VMoO5 [P4/n] by revPBE → calculated direct gap E$_{g}$^dir 0.91 eV [measured: optical gap 0.9 eV (direct allowed plot, lower of two edges, photoacoustic spectroscopy)]
FeAl [Pm-3m] by BEEF-vdW, with its ensemble's spread → formation enthalpy -0.29 eV per atom [measured: formation enthalpy -12.2 kcal/mol (B2)]
Cs2HfF6 [P-3m1] by DFT-PBE (remark: the highest polar mode's) → Γ-point TO mode frequency 445 1/cm
weissbergite (thallium antimony disulfide) [P$\bar{1}$, triclinic] by r2SCANh → V/N 28.0 Å^3/atom [measured: volume 26.66 Å³/atom (diffraction)]
layered LiVO2 [R-3m] by vdW-DF2 (remark: in its own antiferromagnetic order) → magnetic moment per atom 0.00 μB per atom
fluorite ceric oxide, geometry: r2SCAN by RPA → formation enthalpy -3.70 eV per atom [measured: formation enthalpy -1088.7 kJ/mol (cerianite, 298.15 K)]
L12 HfRh$_{3}$ by optB88-vdW → formation enthalpy -0.76 eV per atom
rock-salt potassium bromide by optB88-vdW → K$_{0}$ 17 GPa [measured: bulk modulus 15 GPa (adiabatic)]
rock-salt lithium chloride by rev-vdW-DF2 → a-axis length 5.100 Å [measured: a = 5.14 Å (298 K)]
demicheleite-(Cl) (bismuth thiochloride) by DFT-HSE06 → formation enthalpy -0.67 eV per atom [measured: formation enthalpy -207.5 kJ/mol, or -0.7169 eV/atom (powder, 298 K, decomposition pressure measurements)]
Bi2Hg3S2Cl8 [C2/m] by DFT-r2SCAN → atomisation energy per atom 2.37 eV per atom
AgBiP2Se6 [R-3] by DFT-r2SCAN → atomisation energy per atom 2.96 eV per atom
cubic Laves phase CaAl$_{2}$ by vdW-DF2 → G$_{iso}$ 34.7 GPa, tensile modulus (isotropic) 84.6 GPa, ν$_{iso}$ 0.220, elastic tensor component C$_{11}$ 98.6 GPa, elastic tensor component C$_{12}$ 26.4 GPa, elastic tensor component C$_{13}$ 26.4 GPa [measured: Young's modulus 85.5 GPa (nanoindentation), C11 97 GPa]
Na$_{2}$ZnGe$_{2}$Se$_{6}$ [I4/mcm, tetragonal] by vdW-DF-cx → calculated direct gap E$_{g}$^dir 1.24 eV
CsCl-type YMg by optB86b-vdW → V/N 26.9 Å^3/atom [measured: volume 27.20 Å³/atom (diffraction)]
NbFeSb [F-43m] by OFR2 → K$_{0}$ 181 GPa
delta-AuSn [P63/mmc] by optB86b-vdW → formation enthalpy -0.17 eV per atom [measured: formation enthalpy -30.5 kJ/mol (at 273 K, by metal solution calorimetry)]
orthorhombic strontium hafnium oxide [Pnma, orthorhombic] by DFT-r2SCAN → atomisation energy per atom 6.99 eV per atom
monoclinic TlGaSe2 [C2/c], on the r2SCAN+rVV10 structure by DD-r2SCANH with spin-orbit coupling → calculated energy gap 1.91 eV [measured: band gap 1.93 eV]
inverse spinel ferrous orthotitanate [Imma, orthorhombic] by vdW-DF3-opt2 → magnetic moment per atom 0.03 μB per atom [measured: Fe2TiO4 (spinel, Fd-3m): saturation moment per atom 0.0514 μB]
caesium antimony bromide [P$\bar{3}$m1, trigonal] by optB88-vdW → formation enthalpy -1.26 eV per atom
wittichenite (BiCu$_{3}$S$_{3}$) by DFT-r2SCAN (remark: without LO-TO splitting) → ω$_{max}$(Γ) 346 1/cm [measured: BiCu3S3 (P212121): highest zone-centre phonon 331 cm⁻¹ (film, Raman)]
SrMgSnSe4 [Fdd2] by DFT-r2SCAN → formation enthalpy -1.29 eV per atom
galenobismutite (PbBi$_{2}$S$_{4}$) by revPBE+D3 → formation enthalpy -0.53 eV per atom